DFT (r2SCAN) run on In4AlP2As3 (space group Cm), (010) surface plane, slab thickness = 6.3 Å finished: computed band-gap energy = 0.87 eV
DFT (r2SCAN) run on NiGeP3 (space group Cc) finished: computed band-gap energy = 0.00 eV
PBEsol+DMFT run on V2Ga (space group Fmmm) finished: computed band-gap energy = 0.00 eV
DFT-PBEsol run on CsO4Br (space group I4_1/amd) finished: computed band-gap energy = 3.11 eV
hybrid DFT (HSE06) run on Mg3In2Ga, (010) film, about 14 Å thick ({110} on the underlying tetragonal axes), with Ge for the outermost Ga finished: computed band-gap energy = 0.00 eV
DFT (r2SCAN) run on Ir5Pt3Ni2 (space group Cm) finished: computed band-gap energy = 0.00 eV
r2SCAN+SOC run on TiNb2Mo (space group Fm-3m) finished: computed band-gap energy = 0.00 eV
DFT (r2SCAN) run on Hf3Ru2Pd, slab cut parallel to the (101) plane, slab thickness ca. 12 Å, Miller indices {310} in the underlying cubic lattice, Co substitution at the outermost Ru positions finished: computed band-gap energy = 0.00 eV
DFT-PBEsol run on Pt2Pd4In (space group C2/m), (110) surface, 10.7 Å film finished: computed band-gap energy = 0.00 eV
B1WC run on SrCaCd2P3 (space group Cm) finished: computed band-gap energy = 1.24 eV
hybrid DFT (HSE06) run on AuAg2Sn2 (space group I4mm) finished: computed band-gap energy = 0.00 eV
HISS run on Y5ScCu4 (space group P4/mmm) finished: computed band-gap energy = 0.00 eV
PBEsol+DMFT run on TaTiCo6 (space group Cmmm) finished: computed band-gap energy = 0.00 eV
GAM run on LaYMg6 (space group P4/mmm) finished: computed band-gap energy = 0.00 eV
HLE17 run on CsCl-type potassium fluoride, (110) surface plane, slab thickness = 9.0 Å finished: computed band-gap energy = 6.16 eV; vs observed: bulk KF (phase not stated): band gap 10.8 eV (single crystal, direct)
hybrid DFT (HSE06) run on Ca4MoW2SeO16 (space group P2) finished: computed band-gap energy = 5.14 eV
hybrid DFT (HSE06) run on MgAg2SiTe4 (space group I-42m), (100) surface plane, slab thickness = 9.4 Å (remark: doubtful: the cells may differ in a second way, such as a distortion that only some of them made, so their differences needn't come from the stated change) finished: computed band-gap energy = 1.28 eV
HSEsol run on Mg2PtPd3 (space group Cmmm), (010) surface plane, slab thickness = 6.1 Å finished: computed band-gap energy = 0.00 eV
HSEsol run on Co4P4Te3Se (space group Pc) finished: computed band-gap energy = 0.99 eV
hybrid DFT (HSE06) run on YB2C2 (space group I4/mcm) finished: computed band-gap energy = 0.00 eV; vs observed: YB2C2 (P4/mbm): band gap 0 eV (a metal, no gap)
DFT-PBEsol run on CsKPdH4 (space group I-4m2) finished: computed band-gap energy = 2.46 eV
HISS run on In2Ga3As2Sb3 (space group Imm2), (100) surface plane, slab thickness = 8.6 Å finished: computed band-gap energy = 1.18 eV
OFR2 run on NbFe3 (space group Pm-3m) finished: computed band-gap energy = 0.00 eV
hybrid DFT (HSE06) run on Mg2Cd4SeS4Te (space group Cm) finished: computed band-gap energy = 1.86 eV